Formula & Symmetry & Case & Functional & Remark & Result & experiment \\
\hline
Ni$_7$O$_{48}$PbTa$_{16}$ & P$\bar{1}$ & - & r2SCAN+U & - & shear modulus 85 GPa; modulus of elasticity in tension 223 GPa & - \\
CaCu6O8 & Fm-3m & - & HSE06 & - & computed band gap E$_g$ 0.00 eV & - \\
(1 1 0) Ga$_2$Nb$_3$ surface & P4/mbm & slab: large & RPBE & - & ΔE_H (RPBE) -1.04 eV; ΔE_N (RPBE) -2.70 eV; difference in energy of adsorption (H minus N) at the GGA-RPBE level 1.658 eV & - \\
AlCsO$_4$Ti & Imm2 & - & r2SCAN & - & net magnetization 0.00 μ_B/atom & - \\
Sb$_4$Sm$_2$Zn & P$\bar{4}$m2 & - & r2SCAN+rVV10 & - & V/N 26.7 Å^3/atom & - \\
Ho4Sb3 & I-43d & - & r2SCAN & - & V/N 27.0 Å^3/atom & volume 26.67 Å³/atom (diffraction) \\
ordered Ga$_{0.5}$Al$_{0.5}$Sb & P$\bar{4}$m2 & F$_{i}$ center & the study of a defect (r2SCAN+rVV10, against HSE06's band edges) & - & defect formation energy (DFE) with E$_F$ at the center of the band gap, under defect-favoring growth conditions 1.58 eV; interstitial formation energy at mid-gap (elemental reference) -3.47 eV & - \\
BrCrS & Pmmn & - & r2SCAN+rVV10 & - & formation energy per atom -1.07 eV atom⁻¹ & - \\
alpha-MnMoO4-type CrO$_4$V & C2/m & - & r2SCAN+U & - & net magnetization 0.00 μ_B/atom & - \\
(2 1 1) Be$_3$Co$_4$Ge surface & P4/mmm & without spin polarization & r2SCAN+rVV10 & - & γ$_{surf}$ 3.27 J m-2 & - \\
Ag$_2$GeS$_2$Se & Cmc2$_1$ & - & a fit to the RPA's screening (on r2SCAN's bands) & - & screening wavenumber 1.23 Å⁻¹ & - \\
Ag4SnP10 & R3m & - & r2SCAN & - & bulk elastic modulus 67 GPa & - \\
Al$_4$CuPt & P4/mmm & - & r2SCAN & - & transport spin polarisation P$_t$ (negative for minority spin) 0.00 %; smallest principal plasma frequency 6.87 eV; intraband plasma frequency maximised over crystal directions 7.71 eV; ρλ 9.5 10⁻¹⁶ Ω m²; resistivity–mean free path product along the most favorable axis 8.8 10⁻¹⁶ Ω m²; (ρλ)_max (worst axis) 11.4 10⁻¹⁶ Ω m² & - \\
Rb3BP2 & C2/c & - & r2SCAN+rVV10 & - & net magnetization 0.00 μ_B/atom & - \\
AsInPd$_5$ & P4/mmm & - & r2SCAN & - & net magnetization 0.00 μ_B/atom & - \\
TaTe2 & P-6m2 & - & rev-vdW-DF2 & - & net magnetization 0.00 μ_B/atom & - \\
(1 0 0) Ni$_4$ZnZr surface & F$\bar{4}$3m & without spin polarization & RPBE & - & work function Φ 4.46 eV & - \\
Cu$_6$Rh & R$\bar{3}$m & - & RPBE & −0.33 eV and −0.38 eV on other faces & ΔE_H (RPBE) 0.20 eV & - \\
ordered RhIn$_{0.75}$Ga$_{0.25}$ & P4/mmm & - & r2SCAN & - & ρ 10.90 g/cm³; decomposition energy ΔE$_d$ (compound minus competing phases) 6 meV atom⁻¹; cohesive energy of the solid 4.54 eV atom⁻¹; DOS at the Fermi level 0.29 per eV per atom & - \\
(1 1 $\bar{3}$) As$_2$Rh$_3$Y surface & C2/m & - & RPBE & - & ΔE_O (RPBE) -0.074 eV; RPBE adsorption energy of OOH 2.67 eV; ΔE_O* − ΔE_OOH* from RPBE -2.75 eV & - \\
(0 1 0) LuNaO$_6$Ti$_2$ surface & Pmc2$_1$ & - & r2SCAN & - & ionisation energy 6.51 eV & - \\
Y2Rh2Ga & Immm & (112) surface & r2SCAN & - & E$_{ad}$ (intact CH$_4$, r2SCAN) -0.24 eV & - \\
Al$_2$Cu$_3$Sc & P6$_3$/mmc & - & r2SCAN & - & net magnetization 0.00 μ_B/atom & - \\
Fe3Si2O8 & P21/c & (10-2) surface & r2SCAN & perhaps lowered by a distortion & γ$_{surf}$ 0.80 J m-2 & - \\
Cu2ZnSnSe2S2 & Fmm2 & interstitial H & r2SCAN, against HSE06's band edges & - & donor level below the CBM 0.02 eV; deepest defect level measured from the nearest band edge 0.02 eV; acceptor ionisation energy (E$_A$ − E$_V$) 0.81 eV; E$_f$(H_i⁺, E$_F$ = E$_{VBM}$) 1.04 eV & - \\
Cd$_7$Sb$_{32}$Sn$_{16}$TaZn$_8$ & P$\bar{4}$ & - & HSE06 & - & computed band gap E$_g$ 0.00 eV & - \\
CuGaSeTe & I2$_1$2$_1$2$_1$ & Co$_{Cu}$ center & r2SCAN+rVV10, against HSE06's band edges & - & donor level below the CBM 0.73 eV; deepest defect level measured from the nearest band edge 0.50 eV; defect-related photoluminescence (PL) peak energy 0.60 eV; classical capture barrier 0.74 eV & - \\
BrO$_4$Sc$_3$ & Pmmn & - & HSE06 & - & computed band gap E$_g$ 3.64 eV & - \\
(1 1 2) Cu$_3$Sc surface & I4/mmm & - & r2SCAN & - & γ$_{surf}$ 1.45 J m-2 & - \\
SbSe$_2$ & C2/m & - & r2SCAN+rVV10 & no self-trapped carrier was found & self-trapping energy of the hole polaron 0.00 eV & - \\
Sb2SiTe4 & R-3m & - & r2SCAN & - & ρ 5.92 g/cm³; decomposition energy ΔE$_d$ (compound minus competing phases) 128 meV atom⁻¹; cohesive energy of the solid 2.70 eV atom⁻¹ & - \\
Heusler Mn2VGe & Fm-3m & - & PBEsol & - & bulk elastic modulus 250 GPa & - \\